How well do first-principles methods describe (C10H10N2I)(PF6) (C2/m)?

### Volume
| source | value | notes |
|---|---|---|
| expt. | 12.43 Å³/atom | 170 K, diffraction |
| HSE06+D3 | 12.15 Å³/atom | calculated |
| r2SCAN+rVV10+SOC | 11.56 Å³/atom | calculated |
| r2SCAN+D3(BJ) | 11.75 Å³/atom | calculated |
| r2SCAN+rVV10 | 11.56 Å³/atom | calculated |
| PET-MAD-S 1.6+D3(BJ) (machine-learned potential) | 11.97 Å³/atom | calculated |
| rVV10 | 11.8 Å³/atom | calculated |
| PET-OMAD-S+D3(BJ) (machine-learned potential) | 11.48 Å³/atom | calculated |
| r2SCAN+D4 | 11.84 Å³/atom | calculated |
| SevenNet-0+D3(BJ) (machine-learned potential) | 12 Å³/atom | calculated |
| HSE06+D3(BJ) | 12.02 Å³/atom | calculated |